{"formula": "ordered Mg0.5Zn0.5Br2", "sg": "Cmmm", "xc": "SevenNet-0 (machine-learned potential)", "remark": "without LO-TO splitting", "highest-frequency Γ mode without LO–TO splitting [cm-1]": 277}
{"formula": "LiNbO2 (lithium niobite)", "sg": "P63/mmc", "case": "-2% biaxial strain in the (11-20) plane", "xc": "PBEsol", "remark": "without LO-TO splitting", "highest-frequency Γ mode without LO–TO splitting [cm-1]": 722}
{"formula": "SrSnO3 (strontium tin oxide)", "sg": "Pm-3m", "case": "on the lattice of SrTiO3", "xc": "PBE", "remark": "without LO-TO splitting", "highest-frequency Γ mode without LO–TO splitting [cm-1]": 834}
{"formula": "Cd4Zn3SeTe6", "sg": "R3m", "xc": "Stillinger-Weber (force field)", "remark": "without LO-TO splitting", "highest-frequency Γ mode without LO–TO splitting [cm-1]": 270}
{"formula": "ScSbO4", "sg": "Cmmm", "case": "+5.4% shear strain between [001] and [010]", "xc": "PBE", "remark": "without LO-TO splitting", "highest-frequency Γ mode without LO–TO splitting [cm-1]": 731}
{"formula": "BN (boron nitride)", "sg": "P-6m2", "case": "-1% biaxial strain in the (0001) plane", "xc": "r2SCAN+rVV10", "remark": "without LO-TO splitting", "highest-frequency Γ mode without LO–TO splitting [cm-1]": 1423, "measured": "unstrained BN (hexagonal, AA' stacking, P63/mmc): highest zone-centre phonon 1366 cm⁻¹ (Raman spectroscopy)"}
{"formula": "rock-salt hafnium(IV) carbide", "sg": "Fm-3m", "xc": "PBEsol", "remark": "without LO-TO splitting", "highest-frequency Γ mode without LO–TO splitting [cm-1]": 452}
{"formula": "TaN (tantalum(III) nitride)", "sg": "P63mc", "xc": "r2SCAN", "remark": "without LO-TO splitting", "highest-frequency Γ mode without LO–TO splitting [cm-1]": 660}
{"formula": "Ca2ZrMnBi4", "sg": "P-4m2", "xc": "PET-OMat-S (machine-learned potential)", "remark": "without LO-TO splitting", "highest-frequency Γ mode without LO–TO splitting [cm-1]": 179}
{"formula": "In2GaSe3", "sg": "C2/m", "xc": "LDA", "remark": "without LO-TO splitting", "highest-frequency Γ mode without LO–TO splitting [cm-1]": 248}
{"formula": "SnSi2Ge3", "sg": "Imm2", "case": "-0.5% uniaxial strain along [001]", "xc": "SevenNet-0 (machine-learned potential)", "remark": "without LO-TO splitting", "highest-frequency Γ mode without LO–TO splitting [cm-1]": 336}
{"formula": "LiInS2 (lithium indium disulfide)", "sg": "P3m1", "xc": "PBE", "remark": "without LO-TO splitting", "highest-frequency Γ mode without LO–TO splitting [cm-1]": 392, "measured": "LiInS2 (Pna21): highest zone-centre phonon 400.4 cm⁻¹ (single crystal, polarized infrared reflectivity fit)"}